Calculated properties

formula  space group  case  measured  method  remark  result
CaIrPd  Imma, no. 74  -  -  PBEsol  -  E$_{form}$ -0.51 eV/atom
Mg$_2$MnCl$_6$  C2/m, no. 12  (110)-layered antiferromagnetic order  -  r²SCAN+rVV10  -  total magnetic moment per atom 0.00 μB/atom
KGaPbS4  I-4  -  -  r²SCAN  -  ρ 3.543 g/cc; average distance from each atom to its closest neighbor 2.438 Å; lattice parameter a 6.870 Å; c 8.823 Å; mean distance between the lead site and the 4 closest atoms 2.513 Å
La3MnSb5  P63/mcm  -  -  PBEsol  -  total magnetic moment per atom 0.37 μB/atom
Al$_2$Ga$_3$N$_3$As$_2$  C2, no. 5  -  -  r²SCAN  doubtful  directionally averaged hole effective mass (harmonic mean) 1.844 mₑ
lithium niobate-type MgTiO$_3$  -  +2% (0001) biaxial strain, out-of-plane dimension fixed  -  HLE16  doubtful  effective mass of electrons 2.47 mₑ
antiperovskite Ti$_3$InN  -  -2.4% strain applied along the [001] axis  -  r²SCAN  -  strain-induced change in total energy -1.712 meV atom⁻¹; applied uniaxial stress (σ > 0 for tension) -0.317 GPa
ordered In$_{0.75}$Al$_{0.25}$P  R$\bar{3}$m, no. 166  +1.5% strain applied along the [0001] axis  -  LDA  doubtful  mean density of states in a window of roughly ±0.2 eV centred on E$_F$ 0.507 states/eV per atom
Ga7AlS8  P3m1  -1% biaxial strain in the (0001) plane  -  r²SCAN0  -  computed energy gap 3.23 eV
Ca$_2$Rh$_3$Pt  R$\bar{3}$m, no. 166  under 2.5 GPa  -  PBEsol  -  volume per atom 17.2 Å³/atom
AsFCl2  #8  -  -  LDA  doubtful: it relaxed to a cell whose proportions differ from the given one's by over 8%  directionally averaged hole effective mass (harmonic mean) 1.748 mₑ
Al$_7$P$_3$As$_3$Sb  Imm2, no. 44  -  -  TM  doubtful  directionally averaged hole effective mass (harmonic mean) 0.401 mₑ
TiFePd$_2$  I4/mmm, no. 139  -  -  PBEsol+DMFT  -  max. long-lived d moment (PM state) 2.377 μB; largest instantaneous d-shell magnetic moment 2.628 μB
La2Co  R-3m  -  -  PBEsol  doubtful  c 17.45 Å
Pb$_6$CdSnSe$_8$  P2/m, no. 10  -1% strain applied along the [100] axis  -  PET-OMAD-S (machine-learned potential)  -  volume per atom 27.3 Å³/atom
Nb$_8$Au  I4/mmm, no. 139  +2% biaxial strain parallel to (001)  -  optB88-vdW  -  mean density of states in a window of roughly ±0.2 eV centred on E$_F$ 0.911 states/eV per atom
Mo$_{15}$Sn$_2$Se$_{19}$  R$\bar{3}$c, no. 167  -2% biaxial strain parallel to (0001)  -  PET-MAD-S 1.6 (machine-learned potential)  without LO-TO splitting  highest optical phonon frequency at Γ 275 cm-1
Co$_4$Cu$_5$  I4/mmm, no. 139  -  -  MACE-MPA-0 (machine-learned potential)  -  bulk modulus K 153 GPa
SbGaF$_6$  R$\bar{3}$, no. 148  -  -  AM05  doubtful  effective mass of electrons 0.85 mₑ
Ag$_2$CdCl$_4$  C2/m, no. 12  at the lattice parameters of K$_2$CdCl$_4$  -  HSE06  -  computed smallest valence-to-conduction band gap at the same k-point 3.452 eV
Rb3TaTe4  I-43m  +3.6% biaxial strain in the (001) plane, other dimensions held  -  SevenNet-0 (machine-learned potential)  -  strain-induced change in total energy 6.395 meV atom⁻¹; average of the two in-plane principal stresses (tension taken as positive) 0.573 GPa
B2 TiRu  Pm$\bar{3}$m, no. 221  -  band gap = 0 eV (B2, a metal, no gap)  HSEsol  -  computed energy gap 0.00 eV
HfMo2O8  P-3m1  -  -  PBEsol  doubtful: it includes the strain energy of another functional's geometry  E$_{form}$ -2.38 eV/atom
ordered Zr$_{0.5}$Ti$_{0.5}$S$_{0.5}$Se$_{1.5}$  Pm, no. 6  +1.5% strain applied along the [001] axis  -  HSE12s  -  computed energy gap 0.58 eV
C$_2$H$_6$Cd  P2$_1$/c, no. 14  under 4 GPa  C2H6Cd (P21/c) at ambient pressure: volume = 11.16 Å³/atom (150 K, diffraction)  rVV10  -  volume per atom 8.4 Å³/atom
Rh$_5$Co  P2/m, no. 10  ↑↑↓  -  LDA  -  maximum spin magnetic moment on a single atom 1.598 μB; total energy relative to the calculation initialised with parallel magnetic moments 4.334 meV per Co atom
Cs2NiBrCl5  I4mm  -  -  PET-OMat-S (machine-learned potential)  -  elastic stiffness constant C$_{44}$ 3.64 GPa; Poisson's ratio (Voigt–Reuss–Hill average) 0.336; isotropic aggregate V$_P$ 2.246 km/s; transverse elastic wave velocity in the polycrystal 1.117 km/s; Debye temperature derived from elastic moduli 117.2 K
Hf2MnSe4  C2/m  -  -  r²SCAN  -  mean density of states in a window of roughly ±0.2 eV centred on E$_F$ 0.333 states/eV per atom; spin polarisation in the vicinity of the Fermi level 1.85 %; maximum spin magnetic moment on a single atom 4.136 μB
PaRu$_2$In  Fm$\bar{3}$m, no. 225  +1.6% biaxial strain parallel to (001)  -  rVV10  doubtful: the average over energy may be far from the value at the Fermi level itself, and can even change the other way  mean density of states in a window of roughly ±0.2 eV centred on E$_F$ 0.871 states/eV per atom; average v$_F$ 1.645 10⁵ m/s
C$_{14}$H$_8$Se$_2$  Pbca, no. 61  -  a = 6.542, b = 9.1, c = 19.268 Å (293 K, diffraction, on the paper's own axes)  HSE06+D3  -  lattice parameter a 6.470 Å; length of lattice vector b 9.151 Å; c 19.25 Å; ρ 1.947 g/cc; average distance from each atom to its closest neighbor 1.227 Å; shortest Se–neighbor distance in the first coordination shell 1.867 Å
VTiTaB$_3$  Imm2, no. 44  -  -  PBEsol  -  E$_{form}$ -0.49 eV/atom
MgTcF$_6$  R$\bar{3}$, no. 148  -  -  MS0  -  computed energy gap 0.00 eV